Calculated properties

According to HSE06, ScAgSe2 (P212121) has a calculated smallest valence-to-conduction band gap at the same k-point of 1.729 eV.

At the r²SCAN level, the (11-20) facet of GaB<sub>3</sub>N<sub>3</sub>P (P3m1) (7.2 Å film) shows a calculated smallest valence-to-conduction band gap at the same k-point of 1.068 eV.

At the GGA-PBEsol level, the (100) facet of Al<sub>3</sub>PAs<sub>2</sub> (I-4m2) (7.9 Å film) shows a calculated smallest valence-to-conduction band gap at the same k-point of 1.535 eV.

At the HSE06 level, the (11-20) facet of BiLi<sub>2</sub>RbCl<sub>6</sub> (R-3) (13.1 Å film) (remark: doubtful: the cells may differ in a second way, such as a distortion that only some of them made, so their differences needn't come from the stated change) shows a calculated smallest valence-to-conduction band gap at the same k-point of 4.417 eV.

At the GW (G₀W₀@PBEsol) level, a 2D sheet of ordered MoSe<sub>0.5</sub>S<sub>1.5</sub> (Pm) (2 layers) shows a calculated smallest valence-to-conduction band gap at the same k-point of 2.017 eV.

According to HSE06, the (010) facet of SnPb<sub>4</sub>Se<sub>4</sub>Te (Cm) (8.7 Å film) has a calculated smallest valence-to-conduction band gap at the same k-point of 1.457 eV. Measurements on bulk SnPb4Se4Te (alloy, Fm-3m) find a band gap of 0.14 eV (300 K, handbook value).

According to HSE06, the (001) facet of Li<sub>4</sub>SeO<sub>5</sub> (C2/c) (3.9 Å film) has a calculated smallest valence-to-conduction band gap at the same k-point of 4.982 eV.

At the r²SCAN level, the (100) facet of Zn<sub>2</sub>AgBO<sub>4</sub> (I-42m) (9.5 Å film) shows a calculated smallest valence-to-conduction band gap at the same k-point of 1.073 eV.

At the GGA-PBEsol level, the (110) facet of RbCs<sub>2</sub>AsF<sub>6</sub> (Fm-3m) (6.6 Å film) shows a calculated smallest valence-to-conduction band gap at the same k-point of 4.038 eV.

At the HISS level, the (100) facet of Al<sub>2</sub>InP<sub>2</sub>As (I-4m2) (6.0 Å film) shows a calculated smallest valence-to-conduction band gap at the same k-point of 1.541 eV.

According to HISS, the (100) surface of GaAl4N2P3 (I-4m2) (7.2 Å film) has a calculated smallest valence-to-conduction band gap at the same k-point of 1.641 eV.

At the r²SCAN level, Cu2CdGeSe4 (Pmn21) shows a calculated smallest valence-to-conduction band gap at the same k-point of 0.210 eV. In the lab, it shows a band gap of 1.2 eV (wurtz-stannite, 300 K, direct).

At the GW (G₀W₀@r2SCAN) level, the (010) surface of YCuO3 (Pbcm) (6.1 Å film) shows a calculated smallest valence-to-conduction band gap at the same k-point of 3.151 eV.

At the HSE06 level, the (100) surface of Mg2Cd3Se2Te3 (Imm2) (6.7 Å film) (remark: doubtful: the cells may differ in a second way, such as a distortion that only some of them made, so their differences needn't come from the stated change) shows a calculated smallest valence-to-conduction band gap at the same k-point of 2.284 eV.

At the GGA-PBEsol level, the (010) facet of HfPbO<sub>3</sub> (P2<sub>1</sub>/m) (10.3 Å film) shows a calculated smallest valence-to-conduction band gap at the same k-point of 2.773 eV. Experiment gives bulk HfPbO3 (perovskite, Pbam) a band gap of 3.4 eV (optical measurement).

At the HSE06 level, the (100) facet of CrNa<sub>2</sub>O<sub>4</sub> (I-42m) (13.8 Å film) shows a calculated smallest valence-to-conduction band gap at the same k-point of 4.327 eV.